Computed values

| formula | space group | case | functional | result | experiment |
|---|---|---|---|---|---|
| Al3TaW3N8 | Cmcm | - | DFT (r2SCAN) | calculated E_g^dir 1.59 eV | - |
| hexagonal barium titanium oxide | - | - | DFT (r2SCAN) | enthalpy of formation -3.40 eV/atom | BaTiO3 (P4mm): formation enthalpy = -1659.8 kJ/mol (298 K) |
| Zr3Sn7O20 | P2/m, #10 | - | hybrid DFT (HSE06) | calculated E_g^dir 3.31 eV; calculated energy gap including spin-orbit interaction 3.32 eV; crystal density 6.43 g/cm^3; E_compound − E_competing phases 21 meV atom⁻¹ | - |
| AlSb | Pm-3n | - | r²SCAN+rVV10 | cell volume per atom 36.4 Å³/atom | AlSb (F-43m): volume = 28.86 Å³/atom (diffraction) |
| CrB-type CaSi | Cmcm | - | DFT (r2SCAN) | total magnetic moment per atom 0.00 μB/atom | - |
| NaPb2BiS4 | P2/m, #10 | (100) surface plane | r²SCAN+rVV10 | surface formation energy 0.49 J/m^2 | - |
| Ge3Se4 | C2/m | (20-1) surface | DFT (r2SCAN) | E_vac − E_F 5.05 eV | - |
| Li2FeO3 | C2/m, #12 | - | r²SCAN+U | crystal density 3.80 g/cm^3; E_compound − E_competing phases 1 meV atom⁻¹ | - |
| GeTeSe | P-4, #81 | - | hybrid DFT (HSE06) | calculated E_g^dir 1.39 eV; calculated energy gap including spin-orbit interaction 1.22 eV | - |
| Mg2TiO4 | Pnma | - | DFT (r2SCAN) | enthalpy of formation -3.10 eV/atom | Mg2TiO4 (Fd-3m): formation enthalpy = -2164 kJ/mol (298 K) |
| PbHg10Ge4Te20 | I-4, #82 | - | r²SCAN+rVV10 | shear modulus μ 15 GPa; Young's modulus of elasticity 39 GPa | - |
| ZnBe3Te4 | Pmn21, #31 | - | r²SCAN+rVV10 | bulk elastic modulus 58 GPa | - |
| ReSb5O12(SO4)4 | R3, #146 | - | r²SCAN+rVV10 | calculated energy gap 0.61 eV | - |
| SrMo2O7 | R-3m, #166 | - | DFT (r2SCAN) | shear modulus μ 4 GPa; Young's modulus of elasticity 11 GPa | - |
| aluminium sulphide (Al2S3) | Pbcn, #60 | - | DFT (PBEsol) | shear modulus μ 57 GPa; Young's modulus of elasticity 144 GPa | - |
| Ge3MoTe3O2F16 | P1 | - | r²SCAN+rVV10 | bulk elastic modulus 25 GPa | - |
| Ti3VIr2O | Fd-3m, #227 | - | DFT (r2SCAN) | bulk elastic modulus 240 GPa | - |
| scandium orthotantalate (ScTaO4) | P21/c, #14 | - | r²SCAN+rVV10 | crystal density 6.80 g/cm^3; E_compound − E_competing phases 29 meV atom⁻¹; cohesion energy 7.49 eV/atom | - |
| Ti3CuAu2 | P21/m | - | DFT (r2SCAN) | total magnetic moment per atom 0.00 μB/atom | - |
| CsNaCa4SiAs2 | P2/m, #10 | (001) surface plane | DFT (r2SCAN) | VBM depth below vacuum 1.61 eV | - |
| W8C7 | P-6m2, #187 | - | DFT (r2SCAN) | enthalpy of formation 0.01 eV/atom | - |
| BiSc2SbO6 | R3, #146 | - | DFT (r2SCAN) | crystal density 5.87 g/cm^3; cohesion energy 5.53 eV/atom | - |
| Sc3Zr4Pd4 | I4/mmm, #139 | - | DFT (r2SCAN) | enthalpy of formation -0.59 eV/atom | - |
| TiCoPo | F-43m, #216 | - | DFT (r2SCAN) | bulk elastic modulus 100 GPa | - |
| HfTi2O6 | P-31m, #162 | - | DFT (r2SCAN) | bulk elastic modulus 230 GPa | - |
| Ca3Hf7C5O3N2 | P4/mmm, #123 | - | DFT (r2SCAN) | enthalpy of formation -1.86 eV/atom | - |
| HfIr5Ga2 | I4/mmm | - | DFT (PBEsol) | crystal density 18.40 g/cm^3; E_compound − E_competing phases 12 meV atom⁻¹; density of states at the Fermi level 0.37 per eV per atom | - |
| CuCd3 | P63/mmc, #194 | - | r²SCAN+rVV10 | enthalpy of formation 0.04 eV/atom | - |
| Sr3As2S6 | C2/c | - | hybrid DFT (HSE06) | calculated energy gap 1.89 eV | - |
| Sc3Hf4Co6 | P4/m, #83 | neutral scandium-site vacancy (V_Sc) | DFT (r2SCAN) | change in total supercell magnetisation on introducing a vacancy 0.24 Bohr magnetons | - |
| Mg7Ni4V4O17 | P-1, #2 | - | hybrid DFT (HSE06) | calculated E_g^dir 3.05 eV; crystal density 4.69 g/cm^3 | - |
| Tl2Pd3Se4 | Fmmm | - | r²SCAN+rVV10 | enthalpy of formation -0.42 eV/atom | - |